Se₄Ti₂Zn in Fd3̄m
functional: r2SCAN
atomic volume: 21.9 Å^3/atom

CsCuSe₃Th in Cmcm
functional: r2SCAN
atomic volume: 31.1 Å^3/atom

IrSSi in P2₁/c
functional: r2SCAN+rVV10
atomic volume: 15.8 Å^3/atom

alpha-Gd₂S₃
functional: PBE
atomic volume: 22.3 Å^3/atom
measured: volume 22.06 Å³/atom (293 K, diffraction)

Ba₂NaO₆V in I4/mcm
functional: r2SCAN
atomic volume: 16.2 Å^3/atom

AlI₆MgNa in P1̄
functional: r2SCAN
atomic volume: 39.8 Å^3/atom

CaH₆Y₂ in I4/mmm
functional: r2SCAN
atomic volume: 12.1 Å^3/atom

AuBi₄S₃Te₅ in R3m
functional: r2SCAN
atomic volume: 30.8 Å^3/atom